Computed values

DFT-PBEsol predicts that a neutral indium vacancy in rhombohedral InAlO3 (R32, #155) (supercell size: 40 atoms) has a mean outward shift of the defect site's first shell of neighbours of 0.133 Å and a largest shift of a host atom of 0.466 Å.
HSEsol predicts that the (11-20) surface of Y3C2I (P-3m1) (3.7 Å film) has an ionization energy of 2.36 eV.
DFT-r2SCAN gives cubic CaB6 (calcium boride) (Pm-3m, #221) a volume of 10.1 Å³ per atom. In experiments on it, the volume is 10.17 Å³/atom (diffraction).
DFT-r2SCAN gives a nanosheet of litharge (lead monoxide) (3 layers thick) an electron affinity of 2.32 eV.
SCAN gives a bromine-for-sulfur substitution (next to 2 Hf and 1 Sn) in orthorhombic HfSnS4 (Imma, #74) (substitution level 1/16) (remark: doubtful: it includes the strain energy of another functional's geometry) a substitution energy of -0.47 eV.
LAK gives a (11-20) slab of rhombohedral InAlPAs (R3m, #160) (film thickness 8.2 Å) an electron affinity of 3.78 eV.
DFT-PBEsol gives Cd2HgSSe2 (Imm2) a lattice constant a of 4.256 Å, a lattice constant b of 4.260 Å, a lattice constant c of 17.98 Å, a density of 6.268 g/cm³, a mean distance to the nearest neighbour of 2.585 Å and a shortest distance between two atoms of 2.535 Å.
RPBE+D3(BJ) gives a sheet of Sb2SeTe2 (R3m) (1 layer) (remark: doubtful) an electron affinity of 3.93 eV.
HSE06@PBE gives a (0001) slab of α-quartz silicon dioxide (film thickness 9.1 Å) an electron affinity of 4.22 eV. As measured, SiO2 (amorphous) has an electron affinity of 0.9 eV (298 K).
DFT-PBE gives trigonal ZnGeN2 (zinc germanium dinitride) (P3m1, #156) a lattice constant a of 3.214 Å and a lattice constant c of 5.357 Å.
DFT-PBE gives orthorhombic ordered PtGe0.25Si0.75 (Pmc2_1, #26) a density of states within about 0.4 eV of the Fermi level of 0.264 states/eV per atom.
PW91 predicts that neutral antisite indium on the aluminum sublattice in trigonal ScInAlN3 (P3m1, #156) (24-atom supercell, referenced to the pure elements) (remark: doubtful: it includes the strain energy of another functional's geometry) has a formation energy of 3.54 eV.
PET-OMat-S (machine-learned potential) predicts that a (100) slab of tetragonal LaCu2Sn2 (P4/nmm, #129) (film thickness 6.7 Å) has a surface energy of 0.91 J/m².
DFT-PBEsol predicts that L12 Pd3Au (Pm-3m) has an energy of mixing from Au and Pd in the Fm-3m structure of -27.48 meV/atom.
DFT-PBEsol gives a neutral oxygen vacancy in tetragonal hafnium dioxide (biaxially strained by -3% in the (001) plane, cell of 24 atoms) a largest shift of a host atom of 0.084 Å.
DFT-PBEsol gives orthorhombic In2Ga2As3P (Fmm2, #42) an energy of mixing from InGaP2 and InGaAs2 in the P-4m2 structure of 3.345 meV/atom.